Relaxed structures from a DFT study of Si on O's site in SrTiO3 (Pm-3m)

They can include metastable forms and reference structures, such as a clean host or a free molecule. Learned potentials proposed many of the starting structures, and made any amorphous part.

A periodic cell (O35SiSr12Ti12, charge +4), relaxed in r2SCAN with forces of up to 0.12 eV/Å left:
60
Lattice="3.9067 7.8133 3.9067 3.9067 3.9067 -7.8133 -3.9067 7.8133 -3.9067" pbc="T T T"
O 0.021 9.84 -9.708
O 1.273 13.755 -8.055
O 2.086 9.684 -7.839
Sr 0.037 11.555 -7.76
Sr 3.898 15.67 -7.753
O 3.833 13.577 -6.092
Ti 1.737 5.727 -6.022
O 0.076 9.5 -5.923
Ti -1.931 9.723 -5.886
Ti 2.013 9.754 -5.888
O 1.82 11.702 -5.935
O 2.029 15.626 -5.883
O 5.785 15.602 -5.904
O 5.176 7.65 -5.799
O 2.565 7.662 -5.818
Ti 5.784 9.767 -5.82
O 3.899 9.999 -5.779
Ti 1.924 13.669 -5.799
O -0.018 6.015 -5.685
Si 3.88 6.5 -5.295
O 2.586 5.966 -4.137
Sr 0.043 11.708 -3.973
Sr 3.833 11.717 -3.959
O 5.665 13.661 -3.952
Sr 3.873 15.618 -3.969
Sr 0.096 7.788 -3.915
O 5.906 9.742 -3.907
O -1.824 9.77 -3.924
O 1.913 9.767 -3.885
O 2.08 13.642 -3.942
O 1.967 17.539 -3.904
Sr 3.914 8.188 -3.439
O 0.048 5.755 -2.198
Ti -1.758 9.629 -2.075
O -0.071 13.451 -2.057
O 2.087 3.882 -2.045
Ti -1.883 5.8 -1.989
O -1.797 7.8 -1.952
O 1.86 7.816 -1.956
O 2.054 11.742 -1.958
O 5.806 11.721 -1.973
O 1.79 15.589 -1.977
O -0.002 2 -1.907
Ti 2.032 5.865 -1.894
Ti 5.952 9.775 -1.901
Ti 1.971 9.853 -1.912
Ti 1.853 13.668 -1.912
O 3.913 9.823 -1.841
O -0.01 9.991 -1.786
O 3.902 5.973 -1.739
Sr 0.02 3.924 -0.218
O 1.814 5.769 -0.023
Sr 0.059 7.748 -0.003
O 2.003 9.745 0.006
Sr 3.91 11.642 0.006
O 1.801 13.675 -0.018
Sr 3.894 7.824 0.069
O 2.047 7.769 1.933
Ti 1.926 9.742 1.883
Sr 3.884 7.785 3.866
